Benchmark for GdVO2(SeO3)2 (P21/m)

Volume: calculated: r2SCAN 13.29 Å³/atom | experiment: 13.28 Å³/atom (293 K, diffraction)